crystal & symmetry & case & method & remark & result & experiment \\
\hline
GaAl$_{4}$As$_{3}$P$_{2}$ & R3m & - & optPBE-vdW & - & hole mass (harmonic mean over directions) 0.272 m_e & - \\
InPbI2Br & Cm & - & DFT (r2SCAN) & - & formation energy -0.87 eV/atom & - \\
Ag8Al & I4/mmm & +3% biaxial strain in the (110) plane, other dimensions held & SevenNet-l3i5 (machine-learned potential) & without LO-TO splitting & highest zone-center phonon 148 cm-1 & - \\
Sc$_{6}$O & P-31m & pressure: 0.5 GPa & DFT (r2SCAN) & without LO-TO splitting & highest zone-center phonon 363 cm-1 & - \\
CaTlInBr$_{4}$ & Cm & - & DFT (LDA) & doubtful: it relaxed to a cell whose proportions differ from the given one's by over 8% & volume 29.2 Å³/atom & - \\
MoP & P-6m2 & [0001], [11-20] shear strain component = +4.5% & hybrid DFT (HSE06) & without LO-TO splitting & highest zone-center phonon 462 cm-1 & unstrained MoP (P-6m2): highest zone-centre phonon 409 cm⁻¹ (single crystal, Raman at room temperature) \\
Y4RuNi & I422 & - & DFT (LDA) & - & volume 22.3 Å³/atom & - \\
Y$_{2}$N & R-3m & - & HSE06+D3(BJ) & - & lowest optical phonon at the zone centre (negative if imaginary) 39.84 cm⁻¹ & - \\
HfTiO$_{4}$ & Pmn2$_{1}$ & - & hybrid DFT (HSE06) & - & calculated band gap 3.08 eV & HfTiO4 (orthorhombic, Pbcn): optical gap 3.42 eV (film, annealed, indirect allowed transition, XPS Hf:Ti 0.38:0.62, optical absorption) \\
CaCo2Si2 & I4/mmm & +3% uniaxial strain along [110] & MACE-MPA-0 (machine-learned potential) & without LO-TO splitting & highest zone-center phonon 330 cm-1 & - \\
Nb$_{2}$WZn & P4/mmm & - & DFT (r2SCAN) & without LO-TO splitting & highest zone-center phonon 229 cm-1 & - \\
HfSnPtSe$_{6}$ & R3 & - & PET-OMat-S+D3(BJ) (machine-learned potential) & - & formation energy -0.64 eV/atom & - \\
RhPt2Zn & Cmmm & - & hybrid DFT (HSE06) & - & transverse speed of sound in a polycrystal 2.550 km/s; elastic Debye temperature 349.8 K & - \\
Ba$_{4}$SbSe$_{2}$Br & I4/mmm & - & HISS & - & volume 39.0 Å³/atom & - \\
NiCo4Pd & P2/m & - & PBEsol+SOC & - & density of states within about 0.2 eV of the Fermi level 0.910 states/eV per atom; largest spin moment on one atom 1.703 μB; largest orbital moment on one atom, in size 0.075 μB & - \\
Zn$_{2}$Ga$_{2}$O$_{5}$ & R3m & (10-10) biaxial strain, ε = +1.5% & DFT (r2SCAN) & - & volume 11.0 Å³/atom & - \\
LuAgO$_{2}$ & P6$_{3}$/mmc & - & DD-r²SCANH+SOC & - & calculated smallest direct gap 4.562 eV & - \\
MgHgF4 & P4/mmm & - & DFT (r2SCAN) & - & onset of strong absorption (10 per μm) 4.418 eV; reflectance at 589 nm 6.095 %; refractive index at 589 nm 1.656; extinction coefficient at 589 nm 0.000; refractive index at 193 nm 1.555; extinction coefficient at 193 nm 0.363 & - \\
Mg$_{2}$AuAg & P4/mmm & - & DFT (r2SCAN) & doubtful & Drude plasma energy (in the basal plane) 8.349 eV & - \\
Ca$_{2}$SnGeS$_{4}$ & P2/m & - & hybrid DFT (HSE06) & - & formation energy -1.22 eV/atom & - \\
La2InGa3Al4 & Amm2 & +1.6% uniaxial strain along [001] & vdW-DF3-opt2 & - & density of states within about 0.2 eV of the Fermi level 0.492 states/eV per atom & - \\
MgB2Se2S2 & Cm & - & DFT (r2SCAN) & doubtful & hole mass (harmonic mean over directions) 0.629 m_e & - \\
Ga$_{4}$InAs$_{5}$ & I-4m2 & - & DFT (PBEsol) & - & formation energy -0.28 eV/atom & - \\
Cd$_{2}$SnSiAs$_{4}$ & I-4 & - & SevenNet-l3i5 (machine-learned potential) & - & formation energy -0.14 eV/atom & - \\
Mg$_{3}$Sc$_{4}$Hf & P4/mmm & - & HISS & - & calculated band gap 0.00 eV & - \\
KRbLi$_{2}$I$_{4}$ & Amm2 & - & TASK & - & calculated band gap 6.90 eV & - \\
LaTi2PdAu & I4mm & - & MACE-MPA-0 (machine-learned potential) & - & formation energy -0.37 eV/atom & - \\
Rh3Zn2Sb & P-3m1 & - & PBEsol+DMFT & - & largest lasting moment of a d shell in the paramagnet 0.067 μB; largest instantaneous moment of a d shell 1.092 μB; mass enhancement of the quasiparticles 1.104 & - \\
Sr2PbO4-type Cd$_{2}$SnO$_{4}$ & - & [001], [010] shear strain component = +1.2% & B1WC & - & calculated band gap 1.86 eV & - \\
CsKLi4LaAcAs4 & Cm & - & PET-MAD-S 1.6 (machine-learned potential) & - & formation energy -1.06 eV/atom & - \\
YTeBr & Pmmn & (001) biaxial strain, ε = -1% & DD-RSH-CAM & - & calculated band gap 2.44 eV & - \\
Au3Ag4 & Immm & +2.4% uniaxial strain along [010] & DFT (PBEsol) & - & density of states within about 0.2 eV of the Fermi level 0.242 states/eV per atom; energy relative to the unstrained cell 1.965 meV/atom; uniaxial stress, positive in tension 1.611 GPa & - \\